First-principles data

HSE06 predicts that a neutral antimony-on-selenium antisite in CrSbSe in P2₁3, no. 198 (calculated in a cell of 24 atoms) has a calculated largest energy gap near the Fermi level of 0.388 eV, a calculated highest occupied to lowest unoccupied eigenvalue gap of 0.000 eV, a total spin magnetic moment of the cell of 25 Bohr magnetons and a largest atomic spin magnetic moment of 3.362 Bohr magnetons.

HSE12 predicts that a free-standing 2D crystal of Hf₃S₂SeTe₃ has a calculated largest energy gap near the Fermi level of 0.761 eV and a calculated highest occupied to lowest unoccupied eigenvalue gap of 0.761 eV.

HSE06 gives a neutral beryllium-on-aluminum antisite in Be-Co-Al compound Be₄CoAl in F-43m, no. 216 (calculated in a cell of 48 atoms) a calculated largest energy gap near the Fermi level of 0.544 eV and a calculated highest occupied to lowest unoccupied eigenvalue gap of 0.000 eV.

r2SCAN50 gives wolframite-type NiMoO4 in P2/c (remark: doubtful) a calculated largest energy gap near the Fermi level of 6.106 eV and a calculated highest occupied to lowest unoccupied eigenvalue gap of 6.106 eV. In the lab, it shows a band gap of 1.7 eV (polycrystal, 295 K, optical reflectance edge).

DD-r2SCANH gives a cadmium-on-indium substitution (site 2 of 7) in In₇GaSe₆S₂ in P3m1, no. 156 (1 out of 21) a calculated largest energy gap near the Fermi level of 0.953 eV and a largest atomic spin magnetic moment of 0.130 Bohr magnetons.

DD-RSH-CAM predicts that MgPb₃S₃Se in R3m, no. 160 has a calculated largest energy gap near the Fermi level of 0.620 eV and a calculated highest occupied to lowest unoccupied eigenvalue gap of 0.620 eV.

HSE06+SOC predicts that Cl substituting for Se (site 2 of 6) in Mg3CdZn2Se6 in Cm (1 in 18) (remark: doubtful: the cells may be in different spin or electronic states, so their differences needn't come from the stated change) has a calculated largest energy gap near the Fermi level of 1.971 eV.

PBEsol predicts that a neutral vacant tellurium site (next to 4 Mg) in Mg₂Cd₃Se₂Te₃ in Imm2, no. 44 (calculated in a cell of 30 atoms) has a calculated largest energy gap near the Fermi level of 0.793 eV and a calculated highest occupied to lowest unoccupied eigenvalue gap of 0.793 eV.